Calculated properties

* zinc-blende AlP (F-43m): DFT (PBE) cell volume per atom 21 Å³ per atom
* indium copper oxide (InCu3O2) (R-3m): DFT (r2SCAN) cell volume per atom 16 Å³ per atom
* wurtzite InP (P6_3mc): PET-OMAD-S (machine-learned potential) cell volume per atom 25 Å³ per atom; vs experiment: InP (F-43m): volume = 25.03 Å³/atom (diffraction)
* antiperovskite PdMn3N (Pm-3m), ISPIN = 1: DFT (PBEsol) cell volume per atom 10 Å³ per atom; vs experiment: PdMn3N (Pm-3m): volume = 12.60 Å³/atom (diffraction)
* ordered MoGe0.5Si1.5 (Amm2), uniaxial strain ε = +1.6% along [100]: DFT (PBEsol) cell volume per atom 14 Å³ per atom
* ordered Ge0.5Si0.5O2 (Imm2): DFT (PBEsol) cell volume per atom 19 Å³ per atom
* α-cristobalite GeO2: PET-MAD-S 1.6+D3(BJ) (machine-learned potential) cell volume per atom 14 Å³ per atom; vs experiment: GeO2 (P42/mnm): volume = 9.23 Å³/atom (diffraction)
* Sn2CGe (P-4m2): DFT (LDA) cell volume per atom 21 Å³ per atom
* vanadium manganese aluminum carbide (VMnAlC) (P3m1), ordered P3m1 structure with 33% unlike-atom pairs: MACE-MPA-0 (machine-learned potential) cell volume per atom 12 Å³ per atom
* thallium iron oxide (Tl2Fe2O3) (P2_1/c): PBE+U cell volume per atom 17 Å³ per atom
* ordered Mg0.5Cd0.25Zn0.25Se (P4mm): RPBE+D3+U cell volume per atom 21 Å³ per atom
* Pt2Ni2SiGe3 (Pm), +1.5% biaxial strain in the (010) plane: DFT (r2SCAN) cell volume per atom 15 Å³ per atom